DFT results

MnNiGe (P63/mmc), spins parallel
functional: HSE06 hybrid DFT
calculated band gap: 0.00 eV

TaMnIrNi (Pmmm, no. 47)
functional: HSE06 hybrid DFT
calculated band gap: 0.00 eV

NbRu2Pt (P4/mmm, no. 123)
functional: optB88-vdW
calculated band gap: 0.00 eV

MnPdSeS3 (Cm), +1.6% uniaxial strain along [010]
functional: r2SCAN+rVV10
calculated band gap: 0.00 eV

HfGeO4 (I-4m2, no. 119)
functional: M08-HX
calculated band gap: 8.47 eV

NbFe4Co (F-43m)
functional: GAM
calculated band gap: 0.00 eV

Nb2Sn3S10 (C2/m), +3% shear strain between [010] and [100]
functional: PBE0
remark: doubtful: the cells may differ in a second way, such as a distortion that only some of them made, so their differences needn't come from the stated change
calculated band gap: 1.38 eV

beta-SnSe
functional: HISS
calculated band gap: 0.61 eV
experimental value: SnSe (phase not stated): band gap = 0.9 eV (indirect, bulk)

AgGaTe2 (I-42d)
functional: HSE06 hybrid DFT
calculated band gap: 1.19 eV
experimental value: band gap = 1.36 eV

CSe (Pnma), at 1 GPa
functional: B3LYP
calculated band gap: 3.83 eV

Zr2TiCo2Si3 (Cmc2_1, no. 36), -1% biaxial strain parallel to (001)
functional: HSE06 hybrid DFT
calculated band gap: 0.00 eV

Cd6S2SeTe3 (P3m1, no. 156), +2% strain applied along the [0001] axis
functional: HSE06 hybrid DFT
calculated band gap: 0.87 eV

CrFCl2 (Immm, no. 71), +2% biaxial strain parallel to (001)
functional: HSE06 hybrid DFT
calculated band gap: 3.27 eV

Sc3O (P6_322, no. 182), +0.5% biaxial strain parallel to (0001)
functional: HSE06 hybrid DFT
calculated band gap: 0.00 eV

LiFeI4 (P2/m, no. 10), FM state
functional: rev-vdW-DF2
calculated band gap: 0.00 eV

NaGaAsH (P63mc), on the lattice of NaGaPH
functional: DSH
calculated band gap: 2.50 eV